Simulation summary

[HISS] MgCdZn2Te4 in P3m1, (11-20) surface, 6.6 Å film: E_vac − E_VBM = 6.33 eV
[HISS] Mg3In2Ga, (010) film, about 14 Å thick ({110} on the underlying tetragonal axes), with Ge for the outermost Ga (remark: doubtful): E_vac − E_F = 3.80 eV
[DFT (LDA)] manganese aluminum in Pm3̄m, no. 221, Ge replacing Al (Ge_Al), 1 of 16 replaced: electronic density of states near the Fermi level (within about 0.4 eV) = 0.979 states/eV per atom, spin polarisation in the vicinity of the Fermi level = -40.94 %, total spin moment m_s of the cell = 45.54 Bohr magnetons, largest on-site spin moment = 2.997 Bohr magnetons
[AM05] PbFCl-type calcium hydride chloride in P4/nmm, no. 129: calculated maximum bandgap in the neighbourhood of the Fermi energy = 3.802 eV, calculated occupied-unoccupied gap = 3.802 eV
[DFT-PBEsol] (112̄0) NiPd surface in P3m1, no. 156, film 5.3 angstroms in thickness: average nearest-neighbour interatomic distance = 2.424 Å, film thickness (nucleus to nucleus) = 4.097 Å, minimum atomic pair distance r_min = 2.328 Å
[DFT-PBEsol] Cd₄MgO₅ in I4/mmm, no. 139: bulk modulus B = 146 GPa
[DFT (r2SCAN)] spinel magnesium orthosilicate, In replacing Mg (In_Mg), 1 of 16 replaced: total spin moment m_s of the cell = 1 Bohr magnetons, largest on-site spin moment = 0.225 Bohr magnetons
[HISS+SOC] Ta2Nb in I4/mmm, (100) surface, 11.5 Å film: electronic density of states near the Fermi level (within about 0.2 eV) = 0.717 states/eV per atom
[DFT (r2SCAN)] C₂HfN₅Zr₆ in Imm2, no. 44, O replacing C (O_C) (next to 2 Hf and 4 Zr), 1 of 4 replaced: lattice parameter a = 3.258 Å, b = 4.612 Å, unit-cell edge length c = 22.79 Å, mean distance between the dopant and its 6 nearest neighbours = 2.384 Å, relative change in mean atomic volume = -0.372 %
[r²SCAN+D3(BJ)] InY₂Zn₂ in P4/mbm, no. 127: electronic density of states near the Fermi level (within about 0.4 eV) = 0.666 states/eV per atom
[PBEsol+DMFT] (010) B₄V₃ surface in Immm, no. 71, film 4.5 angstroms in thickness: largest persistent d-electron local moment in the paramagnet = 0.613 Bohr magnetons, maximum equal-time d-shell moment = 1.996 Bohr magnetons, quasiparticle mass renormalization = 1.447
[hybrid DFT (HSE06)] Sr6As2PAt3 in C2/m: mean atomic volume = 37.0 Å3/atom
[DFT-PBEsol] Ca₆NSSn₂ in Fm3̄m, no. 225: electronic density of states near the Fermi level (within about 0.4 eV) = 0.507 states/eV per atom
[hybrid DFT (HSE06)] CN in Pnnm, no. 58, As replacing C (As_C), 1 of 16 replaced (remark: doubtful): calculated maximum bandgap in the neighbourhood of the Fermi energy = 1.698 eV
[SevenNet-l3i5 (machine-learned potential)] GeLa₃Pd₃ in Imm2, no. 44 (remark: without LO-TO splitting): highest optical phonon frequency at Γ = 212 cm⁻¹
[PET-MAD-S 1.6 (machine-learned potential)] C40 vanadium disilicide: mean atomic volume = 12.4 Å3/atom; vs measured: volume = 12.82 Å³/atom (diffraction)